Simulation summary

Na2Ta2S5O [I4/mmm] by PBE → mean atomic volume 20 A^3/atom
Ge2TiSiN4O2 [P1] by SevenNet-l3i5 (machine-learned potential) → Hill shear modulus 50.04 GPa, VRH Young's modulus 125.9 GPa, ν_VRH 0.258
Hg2STe [P3m1], (11-20)-oriented surface, 4.4 Å thick film by PBEsol → specific surface energy 0.1 J/m2
Sb2STe2 [R3m], sheet, 1 layer by HSE03 → computed VBM–CBM gap 1.1 eV
Ti3Pb [P63/mmc], (0001)-oriented surface, 4.7 Å thick film by LDA (remark: doubtful: it includes the strain energy of another functional's geometry) → specific surface energy 1.7 J/m2
ZrTe2 (zirconium ditelluride) [P-3m1] by WC (remark: doubtful: it includes the strain energy of another functional's geometry) → E_form -0.9 eV/atom; vs experiment: formation enthalpy -294.1 kJ/mol (powder, 298.15 K, fluorine combustion calorimetry)
CeNiAs [P63/mmc] by SevenNet-0 (machine-learned potential) → Hill shear modulus 26.82 GPa, VRH Young's modulus 74.07 GPa, C11 158.4 GPa, C12 121.7 GPa, C13 73.27 GPa, C33 116.9 GPa
Al4SnSiO10 [Amm2] by PBEsol → m_e* 0.53 m0
SnSiGe2 [R3m], (11-20)-oriented surface, hydrogen-terminated film, 8.2 Å thick by PBEsol → electron affinity (EA) 3.5 eV
HfZrS4 [P-3m1], neutral hafnium vacancy (V_Hf), (0001) biaxial strain ε = +1.5%, 24-atom cell, relative to the pure elements by SevenNet-l3i5+D3(BJ) (machine-learned potential) (remark: doubtful) → formation energy 7.3 eV
scheelite-type silver perrhenate by PBE0+D3(BJ) → computed largest spacing between adjacent energy levels near the Fermi level 4.368 eV, computed highest occupied to lowest unoccupied eigenvalue gap 4.368 eV
Si6GeCSn4 [Pm] by PBEsol (remark: doubtful) → D(E) averaged from about 0.4 eV below to about 0.4 eV above E_F 0.206 states/eV per atom
CsCl-type LiAg [Pm-3m], (110)-oriented surface, 9.0 Å thick film by revPBE (remark: doubtful) → D(E) averaged from about 0.2 eV below to about 0.2 eV above E_F 0.313 states/eV per atom
ZrSnSe4 [Imma], neutral zirconium antisite on the tin site (Zr_Sn), relative to the pure elements, supercell of 24 atoms by rSCAN (remark: doubtful: it includes the strain energy of another functional's geometry) → formation energy -3.6 eV
RbSn3, (0001)-oriented slab, ~8 Å thick, outermost Rb replaced by Ba by PBEsol → D(E) averaged from about 0.2 eV below to about 0.2 eV above E_F 0.957 states/eV per atom
MgCdZn2S4 [P3m1], (11-20) surface, 7.8 Å film by PBEsol → electron affinity (EA) 3.8 eV
In2Al3P5 [Cm], neutral phosphorus vacancy (V_P) (site 4 of 5), relative to the pure elements, supercell of 30 atoms by PBEsol → formation energy 2.2 eV
Sn5SiGe6 [P3m1] by LAK → E_form 0.1 eV/atom
galena (lead sulfide), arsenic dopant on a sulfur site (As_S), 1 out of 16 by r2SCAN → computed largest spacing between adjacent energy levels near the Fermi level 0.365 eV, computed highest occupied to lowest unoccupied eigenvalue gap 0.000 eV; vs experiment: undoped PbS (NaCl type, Fm-3m): band gap 0.42 eV (300 K, direct)
Ti3MoN2 [Imm2] by optB86b-vdW → D(E) averaged from about 0.2 eV below to about 0.2 eV above E_F 0.727 states/eV per atom
Sr2NiWO6 [I4/m] by PBE (remark: not the ground state) → computed VBM–CBM gap 1.0 eV; vs experiment: band gap 3.3 eV (powder, UV-vis diffuse reflectance)
HfSiSe (hafnium silicon selenide) [Pmmn], neutral interstitial selenium (Se_i), (100) biaxial strain ε = -1%, 24-atom cell, relative to the pure elements by PET-OMat-S (machine-learned potential) → formation energy 5.6 eV
ZrPtSe3Te [P3m1], neutral selenium vacancy (V_Se) (site 2 of 3), relative to the pure elements, supercell of 24 atoms by PET-OMAD-S (machine-learned potential) (remark: doubtful: it includes the strain energy of another functional's geometry) → formation energy 1.8 eV
ZrTi2N3 [P-3m1] by PBEsol → mean atomic volume 10 A^3/atom